1. ScPtPd2 (space group P4/mmm), at 10 GPa: PET-OMat-S (machine-learned potential) (remark: without LO-TO splitting) highest zone-center phonon frequency 239 cm⁻¹
2. HfNiGe (space group #62): PET-OMAD-S (machine-learned potential) (remark: without LO-TO splitting) highest zone-center phonon frequency 269 cm⁻¹
3. Cd2V2O7 (space group C2/m): PET-OMAD-S (machine-learned potential) (remark: without LO-TO splitting) highest zone-center phonon frequency 904 cm⁻¹
4. CuC2N3 (space group Cmcm): HSE06+D3 (remark: without LO-TO splitting) highest zone-center phonon frequency 2495 cm⁻¹ [experimental value: highest zone-centre phonon 2294 cm⁻¹ (powder, Raman and infrared spectroscopy)]
5. NbRhAl2 (space group #123): r²SCAN (remark: without LO-TO splitting) highest zone-center phonon frequency 382 cm⁻¹
6. BaPdZn2 (space group #166), +3.6% biaxial strain in the (0001) plane: r²SCAN (remark: without LO-TO splitting) highest zone-center phonon frequency 141 cm⁻¹
7. CdMgSSe (space group R3m), +0.75% biaxial strain in the (0001) plane: r²SCAN (remark: without LO-TO splitting) highest zone-center phonon frequency 362 cm⁻¹
8. AuCa (space group Cmcm): BEEF-vdW (remark: doubtful: it relaxed to a cell whose proportions differ from the given one's by over 8%; without LO-TO splitting) highest zone-center phonon frequency 172 cm⁻¹